Q: What does WC give for LuTeF (space group R-3m) (remark: without LO-TO splitting)?
A: The ω_max(Γ) is 435 1/cm.

Task: estimate the GFN1-xTB (tight binding) result for C2Ge5Si5 (space group P3m1) (remark: without LO-TO splitting).
Answer: ω_max(Γ) 715 1/cm

Task: estimate the PBE result for CsCl-type LaMg (+1% biaxial strain in the (110) plane) (remark: without LO-TO splitting).
Answer: ω_max(Γ) 195 1/cm

Q: What does LDA give for a sheet of GaS (gallium monosulfide) (remark: without LO-TO splitting)?
A: The ω_max(Γ) is 375 1/cm.

Q: What does Tersoff (force field) give for ordered Ge0.75Si0.25 (space group P3m1) (+2.4% biaxial strain in the (0001) plane, other dimensions held) (remark: without LO-TO splitting)?
A: The ω_max(Γ) is 416 1/cm.

Q: What does rVV10 give for SnZnS2 (tin zinc sulfide) (space group Pm) (remark: without LO-TO splitting)?
A: The ω_max(Γ) is 298 1/cm.

Q: What does PET-MAD-S 1.6 (machine-learned potential) give for a sheet of PbBi2Te4 (lead bismuth telluride) (remark: without LO-TO splitting)?
A: The ω_max(Γ) is 140 1/cm.

Q: What does Tersoff (force field) give for GeSi3 (space group R3m) (at 1 GPa) (remark: without LO-TO splitting)?
A: The ω_max(Γ) is 525 1/cm.
When Si0.75Ge0.25 (diamond-type random alloy, Fd-3m) is measured, the highest zone-centre phonon is 502 cm⁻¹ (film, 300 K, Raman scattering).

Q: What does SevenNet-0 (machine-learned potential) give for Cs2CuSbF6 (space group P4/mmm) (remark: without LO-TO splitting)?
A: The ω_max(Γ) is 335 1/cm.

Q: What does PBE give for BiF3 (bismuth(III) fluoride) (space group Fm-3m) (remark: without LO-TO splitting)?
A: The ω_max(Γ) is 331 1/cm.

Q: What does PBEsol give for Zr2CN (space group P4/mmm) (remark: without LO-TO splitting)?
A: The ω_max(Γ) is 521 1/cm.

Task: estimate the PBE+D3 result for cubic gallium monophosphide (+2.4% biaxial strain in the (001) plane) (remark: without LO-TO splitting).
Answer: ω_max(Γ) 348 1/cm
Experiment gives unstrained GaP (F-43m) a highest zone-centre phonon of 364.2 cm⁻¹ (far-infrared ellipsometry).